Calculations on Al2Ca6O (space group Fm-3m) with vdW-DF3-opt1 yield a volume of 25.6 Å³ per atom.

Calculations on Zn6PbS7 (space group R3m) with GGA-PBEsol yield a volume of 20.8 Å³ per atom.

In the lab, LiO2 (Fm-3m) at ambient pressure shows a volume of 8.59 Å³/atom (diffraction). With GGA-PBEsol, we obtain for LiO2 (space group Pa-3) (under an applied pressure of 10 GPa) a volume of 8.0 Å³ per atom.

Calculations on Hg2Sr3P4 (space group C2/m) with GGA-PBEsol yield a volume of 24.0 Å³ per atom.

Calculations on tetradymite-type Bi2Te2Se (space group R-3m) (-1.5% [1-100] uniaxial strain) with HSE06+D3 yield a volume of 32.4 Å³ per atom.

With HSE, we obtain for AgI3 (space group R-3m) a volume of 40.7 Å³ per atom.

With GGA-PBEsol, we obtain for Pt3Ge (space group I4/mcm) (under an applied pressure of 6 GPa) a volume of 14.6 Å³ per atom.

Experimentally, unstrained AlCuS2 (I-42d) has a volume of 18.57 Å³/atom (diffraction). Calculations on chalcopyrite AlCuS2 (-1% biaxial strain parallel to (110)) with MACE-MPA-0 (machine-learned potential) yield a volume of 18.6 Å³ per atom.

Calculations on InAuPdZr (space group F-43m) (-2% biaxial strain parallel to (111)) with r²SCAN yield a volume of 18.2 Å³ per atom.

Calculations on NiRu3Hf8 (space group P4/mmm) with GGA-PBEsol yield a volume of 17.8 Å³ per atom.

Calculations on Pt2PdAsTe (space group P21/m) with PET-OMat-S (machine-learned potential) yield a volume of 19.7 Å³ per atom.

With SevenNet-l3i5+D3(BJ) (machine-learned potential), we obtain for Pb2GeO4 (space group I4/mmm) (under an applied pressure of 16 GPa) a volume of 12.4 Å³ per atom.

With PET-MAD-S 1.6 (machine-learned potential), we obtain for ZrSi5C6 (space group P-4m2) a volume of 11.2 Å³ per atom.

Calculations on PSF3 (space group Pmn21) (at 8 GPa) with HSE06+D3 yield a volume of 13.7 Å³ per atom.

With GGA-PBEsol, we obtain for InGaNSb (space group P3m1) a volume of 19.8 Å³ per atom.

Calculations on Sn4Ni4Y3 (space group Immm) with r2SCAN+rVV10 yield a volume of 19.4 Å³ per atom.

Calculations on MnAgGa2Te4 (space group I-42m) with PET-OMat-S (machine-learned potential) yield a volume of 31.8 Å³ per atom.

Calculations on WTi2 (space group P-1) with r²SCAN yield a volume of 16.4 Å³ per atom.

Calculations on Pt2MoW (space group P4/mmm) with SevenNet-l3i5 (machine-learned potential) yield a volume of 15.6 Å³ per atom.

Calculations on Zn3Ru2Y (space group P6/mmm) with GGA-PBEsol yield a volume of 16.1 Å³ per atom.

When Bi2S3 (Pnma) at ambient pressure is measured, the volume is 25.36 Å³/atom (diffraction). Calculations on bismuthinite (Bi2S3) (space group Pnma) (at 6 GPa) with r2SCAN+D3(BJ) yield a volume of 22.4 Å³ per atom.

With r²SCAN, we obtain for CrMo2Zr2C5 (space group R3m) (+1% [0001] uniaxial strain) a volume of 11.1 Å³ per atom.

With r²SCAN, we obtain for Ga2ZnS2TeSe (space group P1) a volume of 24.2 Å³ per atom.

With GGA-PBEsol, we obtain for Cs3K2AgSb2 (space group R-3m) a volume of 40.2 Å³ per atom.